Formula & Symmetry & Case & Theory & Remark & Result & measured \\
\hline
ordered ZnS$_{0.5}$Se$_{0.5}$ & P$\bar{4}$m2 & at 4.5 gigapascals & r²SCAN & - & lowest q = 0 optical phonon frequency ν$_{opt}$ (minus sign if imaginary) 60.01 cm-1 & - \\
MgHfNiPd & Cmm2 & - & HISS & - & mean density of states in a window of roughly ±0.4 eV centred on E$_F$ 0.423 states/eV per atom & - \\
TbSF & P4/nmm & - & PBEsol+U & - & magnetic moment 2.00 μB/atom & - \\
Sn$_3$Si$_6$C & Imm2 & +1% equibiaxial strain in (001) & HSE06 & - & calculated band gap 0.00 eV & - \\
Sc$_2$TiMnAu$_8$ & I4/mmm & - & r²SCAN & - & mean density of states in a window of roughly ±0.4 eV centred on E$_F$ 0.335 states/eV per atom; spin polarisation in the vicinity of the Fermi level 4.87 %; largest local magnetic moment (spin contribution) 4.371 μ_B & - \\
Rb$_2$TeO$_4$ & I4/mmm & - & r²SCAN & - & hole effective mass (harmonic mean over directions) 2.355 m₀ & - \\
Li$_{2}$RbSb & No. 225 & - & SevenNet-l3i5 (machine-learned potential) & - & single-crystal elastic constant C11 45.78 GPa; single-crystal elastic constant C12 14.56 GPa; single-crystal elastic constant C44 -16.92 GPa & - \\
TiGeO4 & I-4m2 & -2% biaxial strain in the (001) plane & PET-OMAD-S (machine-learned potential) & - & average κ$_L$ at 300 K 15.95 W/(m·K); lattice thermal conductivity perpendicular to the c axis at 300 K 18.68 W/(m·K); κ$_L$ along the c axis at 300 K 10.48 W/(m·K); Tr(κ$_L$)/3 at 300 K with zero isotopic mass variance 16.15 W/(m·K) & - \\
CaPdTe & F-43m & - & rVV10 & - & volume per atom 25.4 Å³ per atom & - \\
MgHfAu$_2$ & Fm$\bar{3}$m & - & r²SCAN & - & ρ 13.48 g/cm3; mean nearest-neighbour (NN) spacing 2.879 Å; a-axis length 6.650 Å; average Au-site bond length (8 nearest neighbors) 2.879 Å & - \\
SrCuSeF & P4/nmm & ε_[110] = +1%, uniaxial & HLE17 & - & calculated band gap 2.23 eV & SrCuSeF (P4/nmm): optical gap = 2.8 eV (at an unstated temperature, by optical transmission, on a film) \\
NiMoO3 & R-3 & -1% biaxial strain in the (0001) plane & PET-OMat-S (machine-learned potential) & doubtful: it relaxed to a cell whose proportions differ from the given one's by over 8% & strain energy 1.683 meV atom⁻¹; average in-plane normal stress (+ tensile, − compressive) -2.402 GPa & - \\
CsRb2NbSe3Te & Cm & +3% uniaxial strain along [010], other dimensions held & LDA & - & strain energy 2.802 meV atom⁻¹; σ (uniaxial, tension positive) 0.799 GPa & - \\
MgGa$_2$SiP$_4$ & I$\bar{4}$2m & - & r²SCAN+D3(BJ)-ATM & - & volume per atom 20.4 Å³ per atom & - \\
Ba$_2$CuAu & P6$_3$/mmc & ε_[1$\bar{1}$00] = +0.75%, uniaxial & HSE06 & - & calculated band gap 0.00 eV & - \\
beta-MoB & Cmcm & - & PET-MAD-S 1.6 (machine-learned potential) & without LO-TO splitting & highest-frequency Γ mode without LO–TO splitting 638 cm-1 & - \\